First-principles data

formula & symmetry & system & method & remark & volume [Å³ per atom] & lab value \\
\hline
Re$_{4}$Ti$_{5}$W & P4/mmm & under 4 GPa pressure & DFT-r2SCAN & - & 14.9 & - \\
ordered Ag$_{3}$Ta$_{0.5}$Nb$_{0.5}$S$_{4}$ & P-4m2 & - & DFT-r2SCAN & - & 27.8 & - \\
La4AgS7 & C2/m & - & DFT-PBEsol & - & 24.1 & - \\
ordered NaTa$_{0.5}$Nb$_{0.5}$O$_{3}$ & R3 & - & DFT-PBEsol & - & 11.9 & - \\
AsSbZn & P3m1 & biaxially strained by -4.5% in the (0001) plane & PET-OMAD-S (machine-learned potential) & - & 20.2 & - \\
CoGe$_{2}$Ni$_{7}$Si$_{2}$ & Pm & biaxially strained by +2% in the (010) plane & PET-OMat-S (machine-learned potential) & - & 11.6 & - \\
HfPdAg & I4mm & +1% uniaxial strain along [110] & DFT-PBEsol & - & 17.2 & - \\
AgAl$_{5}$NiRh & P3m1 & - & DFT-PBEsol & - & 15.1 & - \\
Pb$_{3}$S$_{2}$Sn$_{3}$Te$_{4}$ & P4mm & - & DFT-PBEsol & - & 30.0 & - \\
ordered Al$_{0.5}$Ga$_{1.5}$Si$_{2}$O$_{7}$ & P1 & - & DFT-PBEsol & - & 11.0 & - \\
Sc4PtAg3 & P4/mmm & - & DFT-HSE06 & - & 19.6 & - \\
Al$_{2}$O$_{7}$Ti$_{2}$ & C2/c & under 12 GPa pressure & PET-MAD-S 1.6 (machine-learned potential) & - & 10.3 & - \\
D022 TiAl3 & I4/mmm & - & TM & - & 15.5 & - \\
Zr3W2 & I4/mmm & - & HSE03 & - & 19.9 & - \\
Cr$_{2}$PdTe$_{6}$ & P-31m & under 2 GPa pressure & DFT-PBEsol & - & 23.4 & - \\
Ga2AlAs3 & Cm & - & PET-OMat-S+D3(BJ) (machine-learned potential) & - & 22.9 & - \\
wolframite-type gallium orthotantalate & - & - & SCAN+rVV10 & - & 10.5 & - \\
rock-salt TaC & Fm-3m & - & rVV10 & - & 11.4 & volume 11.04 Å³/atom (diffraction) \\
C$_{10}$H$_{24}$Cu$_{2}$N$_{4}$O$_{8}$ & P-1 & - & r2SCAN+D3(BJ) & not the ground state & 8.3 & volume 8.57 Å³/atom (123 K, diffraction) \\
Ag$_{2}$S$_{3}$Si & Cmc2$_{1}$ & - & PET-MAD-S 1.6 (machine-learned potential) & - & 21.3 & - \\
B$_{2}$Fe$_{5}$Pd & Immm & - & DFT-r2SCAN & - & 10.8 & - \\
SrCa2Cr3Ni3P6 & F222 & at 6 GPa & DFT-r2SCAN & - & 15.1 & - \\
Co$_{6}$Ge$_{4}$Ir & P3m1 & - & DFT-HSE06 & doubtful & 13.4 & - \\
AgAu$_{2}$Cu$_{2}$Zn$_{2}$ & C2/m & - & DFT-r2SCAN & - & 14.7 & - \\